Calculated properties

| Formula | Space group | Case | Functional | Mean atomic volume [Å³ per atom] | lab value |
|---|---|---|---|---|---|
| Lu2Bi2AsCl | P3m1 | - | PBE+D3(BJ) | 27 | - |
| CaZrO3 | P3m1 | - | rigid-ion Morse (force field) | 13 | CaZrO3 (Pm-3m): volume = 12.99 Å³/atom (diffraction) |
| HfTi3O8 | Cmmm | - | PBE+U | 11 | - |
| InB3N3As | Pmm2 | P = 0.5 GPa | LDA | 17 | - |
| Li2TaNbO6 | R-3 | +1.5% strain applied along the [1-100] axis | SevenNet-l3i5 (machine-learned potential) | 11 | - |
| In5Ga3Se5S3 | Pm | +2% isotropic strain within the (001) plane | r2SCAN+D3(BJ) | 27 | - |
| Dy3Fe6Co5B4 | P6/mmm | - | GGA-PBE | 12 | - |
| rhombohedral In2O3 | - | -2% isotropic strain within the (0001) plane | GGA-PBEsol | 12 | unstrained In2O3 (R-3c): volume = 12.61 Å³/atom (diffraction) |
| WVSe2Te2 | P-6m2 | - | rev-vdW-DF2 | 23 | - |
| ZrTa4C5 | R-3m | +0.8% strain applied along the [0001] axis | PET-MAD-S 1.6 (machine-learned potential) | 12 | - |
| InAl2P2As | Imm2 | - | PET-OMAD-S (machine-learned potential) | 23 | - |
| CdGeN2 | P3m1 | +2% isotropic strain within the (10-10) plane | GGA-PBEsol | 14 | - |